Calculated properties

GGA-PBEsol run on ordered Sn0.75Ge0.25Te in R3m, -1.2% uniaxial strain along [11-20] finished: total energy per atom referenced to zero strain = 0.719 meV/atom, applied uniaxial stress (σ > 0 for tension) = -0.612 GPa
GGA-PBEsol run on ordered GeS0.5Se0.5 in Pmn2_1, at 1.5 GPa finished: computed bandgap = 0.79 eV; vs experimental value: GeS0.5Se0.5 (alloy, Pnma) at ambient pressure: band gap = 1.28 eV (optical absorption)
PET-OMAD-S (machine-learned potential) run on ZrCo3B2 in P6/mmm, -1% uniaxial strain along [11-20] finished: average volume per atom = 10.0 Å³/atom; vs experimental value: unstrained ZrCo3B2 (P6/mmm): volume = 10.39 Å³/atom (diffraction)
GGA-PBE run on Li4CoTl in Fmmm finished: max. atomic spin moment ms = 1.460 Bohr magnetons
r²SCAN run on KCoF3 in P4/mmm, at 4.5 GPa finished: calculated density = 4.108 g/cc, mean distance to the closest neighbouring atom = 2.147 angstrom, shortest K–X distance (X in the first shell) = 2.800 angstrom, longest K–X distance (X = first-shell neighbor) = 2.813 angstrom, relative volume change = -4.503 %; vs experimental value: KCoF3 (perovskite, Pm-3m) at ambient pressure: density = 3.82 g/cm³
GGA-PBEsol run on SbGaAs2 in Cm finished: electronic DOS in a window of about ±0.4 eV centered on the Fermi energy = 0.282 states/eV per atom
GGA-PBE run on TaOSe in Pmn2_1 finished: average volume per atom = 17.3 Å³/atom
GGA-PBEsol run on CoNiB in Fmmm finished: longest Ni–X distance (X = first-shell neighbor) = 2.646 angstrom
MACE-MPA-0 (machine-learned potential) run on Mn2SiMoO7 in Cm finished: lowest ω_opt(Γ) (< 0 if imaginary) = 93.92 cm-1
GGA-PBEsol run on NaNbCl6, atomically thin sheet, +3% biaxial strain in its plane finished: IP = 7.71 eV
GGA-PBE run on rhombohedral Al4C3, -0.8% biaxial strain in the (0001) plane finished: direction-averaged hole mass mh (harmonic mean) = 0.733 m0, total energy per atom referenced to zero strain = 2.013 meV/atom, mean in-plane stress (negative in compression) = -3.477 GPa
GGA-PBE run on Co2Pd3Ni3Ge8 in Pm, +0.8% biaxial strain in the (100) plane finished: computed bandgap = 0.00 eV